{"compound": "hexagonal Mo3Zn2O8", "space_group": "P63mc", "method": "r²SCAN+D3", "lattice constant a [Å]": 5.748, "unit-cell edge length c [Å]": 9.882, "experimental value": "a = 5.784, c = 9.9 Å (293 K, diffraction)"}
{"compound": "Pb4FeSb6S14", "space_group": "P21/c", "method": "r²SCANh", "cell volume per atom [Å³ per atom]": 25.0, "experimental value": "volume = 24.14 Å³/atom (diffraction)"}